When Na2CuAgCo4O8 (P-1) is calculated with r2SCAN, the volume per atom is 9.5 Å3/atom.
When a 2D slab of indium(I) bromide (InBr) (Cmcm) (2-layer slab) is calculated with SCAN, the ionisation energy is 4.69 eV.
We ran MS2 on the (10-10) face of stage-1 LiC6 (t_film = 7.5 Å) (remark: doubtful: it includes the strain energy of another functional's geometry) and found that its specific surface energy is 4.09 J m-2.
When Pt3ZnNi2 (C2/m) is calculated with MACE-MPA-0 (machine-learned potential), the compression modulus is 201 GPa.
When rock-salt YBi (Fm-3m) is calculated with revPBE, the DOS within ~0.2 eV of E_F is 0.147 states/eV per atom.
When SrCaPb2O6 (I-42m) is calculated with SevenNet-l3i5 (machine-learned potential), the volume per atom is 15.0 Å3/atom.
When the (010) surface of HfVO4 (Cmmm) (9.9 Å film) is calculated with PBEsol, the DOS within ~0.2 eV of E_F is 0.381 states/eV per atom, the spin polarisation in the vicinity of the Fermi level is 100 % and the largest atomic spin magnetic moment is 1.025 μ_B.
When ScAlAs2 (R-3m) is calculated with PET-OMAD-S (machine-learned potential), the volume per atom is 19.0 Å3/atom.
When tetragonal WO3 (P4/ncc) is calculated with PBEsol, the volume per atom is 13.6 Å3/atom. When it is measured, the volume is 13.74 Å³/atom (diffraction).
We ran r2SCAN on YScAl4N6 (Cm) and found that its heat of formation is -1.47 eV atom⁻¹.
We ran revPBE on the (110) surface of SrPdCdGa2 (P4/nmm) (8.8 Å film) and found that its electron work function is 2.99 eV.
We ran Stillinger-Weber (force field) on zinc-blende CdSe (F-43m) and found that its volume per atom is 27.7 Å3/atom. Experimentally, CdSe (P63mc) has a volume of 28.05 Å³/atom (diffraction).
We ran PBE on zinc-blende gallium arsenide (F-43m) and found that its volume per atom is 23.7 Å3/atom. Experiment gives GaAs (F-43m) a volume of 22.59 Å³/atom (diffraction).
We ran PBEsol on a neutral V_O center (site 2 of 4) in Hf2ZrTiO8 (Cmm2) (24-atom supercell, referenced to the pure elements) (remark: doubtful: it includes the strain energy of another functional's geometry) and found that its E_f is 6.48 eV.
We ran PBE+D3 on a neutral V_Se center in trigonal selenium (P3_121) (27-atom supercell, referenced to the pure elements) (remark: doubtful: it includes the strain energy of another functional's geometry) and found that its E_f is 1.26 eV.
When the (11-20) face of PtNiAl3 (P3m1) (t_film = 4.1 Å) is calculated with SevenNet-l3i5 (machine-learned potential), the specific surface energy is 1.43 J m-2.